Computed values

YRhIn (space group P-62m) by PET-OMat-S (machine-learned potential) → volume 21.6 Å³/atom
MgGaAlSe3Te (space group P1) by rev-vdW-DF2 → volume 27.1 Å³/atom
CaPdO3 (space group Cmcm) by MS2 → volume 11.3 Å³/atom
BaSrScTiO6 (space group F-43m) by DFT-HSE06 → volume 13.2 Å³/atom
Zn2Cd4S5Se (space group P1) by Stillinger-Weber (force field) → volume 23.6 Å³/atom
Ta2TiFe3As3 (space group Amm2) by PET-OMat-S (machine-learned potential) → volume 13.9 Å³/atom
vacancy-ordered double perovskite Cs2TeCl6 (space group Fm-3m) by PET-MAD-S 1.6 (machine-learned potential) → volume 32.6 Å³/atom; vs observed: volume = 31.65 Å³/atom (diffraction)
CsKIn2F6 (space group R3) by vdW-DF → volume 21.5 Å³/atom
ordered Hf0.5Zr0.5Se2 (space group Pc) by WC → volume 22.4 Å³/atom
LaYSc8Ni10 (space group I4/mmm) by DFT-r2SCAN → volume 16.5 Å³/atom
RhAg2F8 (space group C2/m) by DFT-r2SCAN (remark: doubtful: it relaxed to a cell whose proportions differ from the given one's by over 8%) → volume 13.9 Å³/atom
CsRbK2Pt2Te4 (space group C2) by AM05 → volume 34.8 Å³/atom
Pt2CoPdNi4Si4 (space group I4mm) by DFT-PBEsol → volume 12.1 Å³/atom
Al4N2AsP (space group Cc) by DFT-PBEsol → volume 14.9 Å³/atom
Ag2Ga4As2SeS3 (space group C2) by DFT-PBEsol → volume 22.1 Å³/atom
Cu4CaCdSi2Te8 (space group Amm2) by PET-OMat-S (machine-learned potential) → volume 29.5 Å³/atom